DFT results

We ran Stillinger-Weber (force field) on Cd3ZnSe3Te (P3m1, No. 156) and found that its lowest optical phonon at the zone centre (negative if imaginary) is 46.45 cm⁻¹. When Hf3Nb2N5 (R-3m, No. 166) is calculated with WC, the density of states within about 0.2 eV of the Fermi level is 0.349 states/eV per atom. We ran MACE-MPA-0+D3(BJ) (machine-learned potential) on ScGa3O6 (R3) and found that its energy of formation is -2.5 eV per atom. We ran PBE+D3(BJ) on SnPtS4 (P2/m, No. 10) and found that its bulk modulus is 45 GPa. When TaWSSe3 (Pm) (-1.5% uniaxial strain along [100]) is calculated with r²SCAN+D3(BJ), the longest distance from W to its first shell of neighbours is 2.546 Å and the mean transverse strain is 0.300 %. When In5P3As2 (Cm, No. 8) is calculated with DFT-PBEsol (remark: doubtful: the gap is so narrow that the bands may be crossed or inverted), the calculated band gap is 0.1 eV. When In5P3As2 (alloy, F-43m) is measured, the band gap is 0.93 eV (film, 4 K, photoluminescence). When Cd2Zn6S7Se (P3m1, No. 156) (+0.8% biaxial strain in the (0001) plane) is calculated with DFT-PBEsol, the energy relative to the unstrained cell is 0.720 meV/atom. We ran LDA (VWN) on 1T-PtSe2 (P-3m1, No. 164) (remark: doubtful) and found that its density of states within about 0.2 eV of the Fermi level is 0.247 states/eV per atom and its mean Fermi velocity is 4.009 10⁵ m/s.